{"compound": "In5LiS4Se4", "space_group": "No. 111", "system": "uniaxial strain ε = +2% along [110]", "method": "evGW0@r2SCAN", "calculated smallest valence-to-conduction band gap at the same k-point [eV]": 2.309}
{"compound": "FeGa", "space_group": "No. 221", "method": "GAM", "remark": "without LO-TO splitting", "highest optical phonon frequency at Γ [cm-1]": 266}
{"compound": "Rb2IrBr5", "space_group": "P4/mmm", "method": "r²SCAN", "volume [Å^3/atom]": 34.9}
{"compound": "Co7Ge4Pd", "space_group": "No. 164", "method": "optPBE-vdW", "DOS within ~0.4 eV of EF [states/eV per atom]": 1.071}
{"compound": "O4SeZn", "space_group": "No. 88", "method": "rev-vdW-DF2", "onset energy of strong light absorption (abs. coeff. 10/μm) [eV]": 3.499, "reflectance (589 nm) [%]": 13.87, "index of refraction at 589 nm": 2.187, "optical extinction coefficient at a wavelength of 589 nm": 0.000, "index of refraction at 193 nm": 2.123, "optical extinction coefficient at a wavelength of 193 nm": 0.537}
{"compound": "Pb4SSe4Sr", "space_group": "No. 71", "method": "r²SCAN", "hole eff. mass (directional harmonic avg.) [m₀]": 0.201}
{"compound": "Fe4Ge4Hf2Ta", "space_group": "No. 71", "method": "r²SCAN", "total magnetic moment per atom [μB per atom]": 0.69}
{"compound": "CdPbSSe", "space_group": "No. 166", "method": "r²SCAN", "D_calc [g cm⁻³]": 7.253, "average distance from each atom to its closest neighbor [Å]": 2.871, "unit cell dimension a [Å]": 4.109, "length of lattice vector c [Å]": 40.46, "average nearest-neighbor distance at the 6-coordinate Cd site [Å]": 2.825}
{"compound": "Hf2N3W2", "space_group": "No. 44", "method": "LDA", "remark": "doubtful: it includes the strain energy of another functional's geometry", "E_form [eV/atom]": -1.35}
{"compound": "Al6ScY2Zn6", "space_group": "No. 69", "system": "uniaxial strain ε = +2.4% along [001]", "method": "r2SCAN+rVV10", "DOS within ~0.4 eV of EF [states/eV per atom]": 0.273, "strain energy Es [meV per atom]": 3.941, "uniaxial tensile stress (negative in compression) [GPa]": 2.634}
{"compound": "Cu2HgS2SeSiTe", "space_group": "No. 1", "method": "PET-OMAD-S (machine-learned potential)", "frequency of the lowest Γ-point optical mode (negative values denote imaginary frequencies) [cm-1]": 35.56}
{"compound": "CoCu8", "space_group": "No. 139", "method": "r²SCAN", "volume [Å^3/atom]": 11.5}
{"compound": "C7H8O2S", "space_group": "No. 2", "method": "GGA-PBEsol", "remark": "doubtful: it includes the strain energy of another functional's geometry", "E_form [eV/atom]": -0.23}
{"compound": "Be4Se5TeZn2", "space_group": "No. 156", "system": "-0.5% (0001) biaxial strain", "method": "GGA-PBEsol", "strain energy Es [meV per atom]": 0.513, "average in-plane stress (tensile positive) [GPa]": -0.771}
{"compound": "GaI4Na3", "space_group": "No. 139", "system": "+3% uniaxial deformation along [110], cell otherwise fixed", "method": "AM05", "strain energy Es [meV per atom]": 2.473, "uniaxial tensile stress (negative in compression) [GPa]": 0.728}
{"compound": "Ge3Ir7Si", "space_group": "No. 187", "system": "same cell size and shape as Pt7Ge3Si", "method": "r²SCAN", "average distance from each atom to its closest neighbor [Å]": 2.510, "mean radius of the first coordination shell around the iridium site [Å]": 2.853}
{"compound": "CaF6Os", "space_group": "No. 166", "method": "HSE06", "E_form [eV/atom]": -2.56}
{"compound": "O6SnSr2Zr", "space_group": "No. 25", "method": "SevenNet-l3i5 (machine-learned potential)", "Hill shear modulus [GPa]": 64.95, "isotropic Young's modulus in the Voigt–Reuss–Hill (VRH) scheme [GPa]": 167.8, "VRH Poisson's ratio": 0.292, "polycrystalline longitudinal sound velocity [km s⁻¹]": 6.306, "polycrystalline shear wave velocity [km s⁻¹]": 3.419, "elastic Debye temperature θD [K]": 467.1}
{"compound": "Br4Cl2Na2Se", "space_group": "No. 87", "method": "r²SCAN", "remark": "doubtful", "hole eff. mass (directional harmonic avg.) [m₀]": 1.720}
{"compound": "FeOsS6Sr", "space_group": "No. 162", "method": "GGA-PBEsol", "volume [Å^3/atom]": 18.9}
{"compound": "C23H11F5O2S2", "space_group": "P-1", "system": "at 2 GPa", "method": "rVV10", "remark": "without LO-TO splitting", "highest optical phonon frequency at Γ [cm-1]": 3205}
{"compound": "CS2", "space_group": "No. 62", "expt.": "CS2 (Cmce): highest zone-centre phonon = 1530 cm⁻¹ (ATR infrared)", "method": "vdW-DF3-opt2", "remark": "without LO-TO splitting", "highest optical phonon frequency at Γ [cm-1]": 1518}
{"compound": "F2HgMn", "space_group": "No. 12", "method": "HSE06", "total magnetic moment per atom [μB per atom]": 0.00}
{"compound": "C10H10FeN4O10", "space_group": "No. 2", "system": "at a pressure of 3 GPa", "expt.": "C10H10FeN4O10 (P-1) at ambient pressure: volume = 10.39 Å³/atom (298 K, diffraction)", "method": "r2SCAN+rVV10", "volume [Å^3/atom]": 8.5}